When GeSi₁₅ (space group #38) (biaxially strained by -2.4% in the (010) plane) is calculated with DFT (LDA) (remark: doubtful: the gap is so narrow that the bands may be crossed or inverted), the calculated smallest direct gap is 0.051 eV. When PbFBr (space group P4/nmm) is calculated with HSE06@PBE, the calculated smallest direct gap is 3.434 eV. We ran GW (G0W0 from PBE) on alpha-cesium chloride (biaxially strained by -0.75% in the (111) plane) and found that its calculated smallest direct gap is 7.950 eV. When unstrained CsCl (Pm-3m) is measured, the band gap is 8.3 eV. When Li₂NbBiO₆ (space group #148) is calculated with HSE06@PBE, the calculated smallest direct gap is 2.753 eV. When InGaTe2 (space group P3m1) is calculated with HSE06@PBE, the calculated smallest direct gap is 0.848 eV. We ran PBE0@PBE on a two-dimensional crystal of WMoS₄ and found that its calculated smallest direct gap is 3.087 eV. When lanthanum tantalate (space group #115) is calculated with DFT-PBE, the calculated smallest direct gap is 2.659 eV. We ran DFT (LDA) on K₂RbBiBr₆ (space group #225) (at the lattice parameters of K₂RbBiI₆) and found that its calculated smallest direct gap is 3.254 eV. When zirconium dioxide (space group #29) (+0.8% uniaxial strain parallel to [001]) is calculated with DFT-PBE, the calculated smallest direct gap is 3.933 eV. In experiments on unstrained ZrO2 (monoclinic, P21/c), the smallest direct gap is 5.3 eV (electron energy loss spectroscopy). We ran DFT-PBE on SnSiO₄ (space group #216) and found that its calculated smallest direct gap is 2.786 eV. When ScYAl2O6 (space group P4/mmm) (at 20 GPa) is calculated with DFT-PBEsol, the calculated smallest direct gap is 2.619 eV. When ZrSSe (space group #156) is calculated with GW (G0W0 from PBE), the calculated smallest direct gap is 1.996 eV. When a two-dimensional crystal of WMoTe₄ is calculated with HSE06@PBE, the calculated smallest direct gap is 1.649 eV. We ran DFT (r2SCAN) on Zn5Se2Te3 (space group I-4m2) (+3% uniaxial strain along [001], other dimensions held) and found that its calculated smallest direct gap is 1.250 eV. We ran PBE0@PBE on Cd₂ZnS₂Se (space group #119) (biaxially strained by -1% in the (001) plane) and found that its calculated smallest direct gap is 2.705 eV. We ran DFT-PBE on h-tungsten(VI) oxide (space group #191) and found that its calculated smallest direct gap is 1.363 eV. Experimentally, WO3 (P21/c) has a smallest direct gap of 3.5 eV (direct optical gap, photoelectrochemical).